formula; symmetry; case; theory; remark; result; experimental value
SeTe2; C2, monoclinic; Br-for-Se substitution, 1 out of 8; PBE; doubtful: it includes the strain energy of another functional's geometry; substitution energy 0.15 eV; -
(111)-oriented W surface; Im-3m, cubic; 7.4 Å thick layer; PBE; -; surface energy 3.71 J/m2; W (Im-3m): mean surface energy 2.9 J/m² (crystal-vapor)
SnPtSSe3; C2/m; sheet, 2 layers; PBE; -; ionization energy 5.49 eV; -
NP3Ta2Ti2; I4/mmm, tetragonal; -; LDA; -; calculated band gap 0.00 eV; -
HfVS4; P2/c; sheet, 2 layers; PBE+D3(BJ); -; "density of states within about 0.2 eV of the Fermi level 0.388 states/eV per atom; spin polarisation near the Fermi level 93.76 %; largest spin moment on one atom 1.012 μB"; -
rhombohedral Bi; -; -; WC; doubtful; density of states within about 0.2 eV of the Fermi level 0.081 states/eV per atom; -
(11-20)-oriented Hg2S2SeZn surface; P3m1, trigonal; 8.3 Å thick layer; PBE; -; "mean distance to the nearest neighbour 2.447 Å; distance between the film's outermost nuclei 7.120 Å; shortest distance between two atoms 2.313 Å"; -
(010)-oriented M'-O4TaY surface; P2/c, monoclinic; 16.6 Å thick layer; PBE; -; calculated band gap 4.16 eV; O4TaY (P2/c): optical gap 5.1 eV (at an unstated temperature, from absorption and luminescence, on a powder)
BHfNTi; R3m, rhombohedral; -; PBE; -; "lattice constant a 3.192 Å; lattice constant c 15.92 Å"; -
AsPS3; P21/c; sheet, 2 layers; HSE06@PBE; -; calculated smallest direct gap 3.059 eV; -
Ge2HfSi2Ti; F222, orthorhombic; -; MACE-MPA-0 (machine-learned potential); -; lowest optical phonon at the zone centre (negative if imaginary) 102.1 cm⁻¹; -
GeN8Si5; Pm, monoclinic; C-for-N substitution (site 2 of 8), 12.5% C-doped; PBEsol; -; "lattice constant a 7.836 Å; lattice constant b 2.912 Å; lattice constant c 7.843 Å; mean distance from the doped site to its 3 nearest neighbours 1.838 Å; change in volume per atom 2.683 %"; -
(11-20)-oriented MgO2Zn surface; P3m1, trigonal; 4.9 Å thick layer; PBEsol; -; "mean distance to the nearest neighbour 1.904 Å; distance between the film's outermost nuclei 3.282 Å; shortest distance between two atoms 1.861 Å"; -
(100)-oriented CrB-type SiY surface; -; 8.6 Å thick layer; PBE; -; "mean distance to the nearest neighbour 2.698 Å; distance between the film's outermost nuclei 6.411 Å; shortest distance between two atoms 2.406 Å"; -
Mg2O8Ti3; P63mc, hexagonal; neutral missing Mg atom (4-fold site), supercell size: 26 atoms; PBEsol; -; "net spin moment of the cell 2 μB; largest spin moment on one atom 0.556 μB"; -
BiLiO3; R-3c, rhombohedral; N-for-O substitution, 16.7% N-doped; PBE; -; "lattice constant a 5.502 Å; lattice constant c 14.51 Å; mean distance from the doped site to its 3 nearest neighbours 2.175 Å; change in volume per atom 2.201 %"; -
SrLi4CTe; R3m; (11-20) surface, 4.3 Å film; HSE06; doubtful: the cells may differ in a second way, such as a distortion that only some of them made, so their differences needn't come from the stated change; ionization energy 3.26 eV; -
In3GaPSbAs2; Pm; -; PET-OMAD-S (machine-learned potential); -; volume 27.5 Å³/atom; -
(100)-oriented GeO4Si surface; Cmmm, orthorhombic; 12.3 Å thick layer; rigid-ion Morse (force field); -; surface energy 1.97 J/m2; -
(0001)-oriented CrN3Sr3 surface; P63/m, hexagonal; 10.5 Å thick layer; MACE-MPA-0 (machine-learned potential); -; surface energy 0.54 J/m2; -
(001)-oriented AlO4Ta surface; C2/m, monoclinic; 12.3 Å thick layer; PBE0@PBE; -; ionization energy 8.52 eV; -
GeSb2Te4; -; 2D slab; PBEsol; doubtful; electron affinity 4.71 eV; -
HgSe6Zn5; Pm, monoclinic; neutral missing Zn atom (site 1 of 5), 24-atom supercell, elemental reference states; r2SCAN; -; defect formation energy 3.50 eV; -
Bi3Ga3InP; R3m, rhombohedral; -; PBE; -; density of states within about 0.4 eV of the Fermi level 0.170 states/eV per atom; -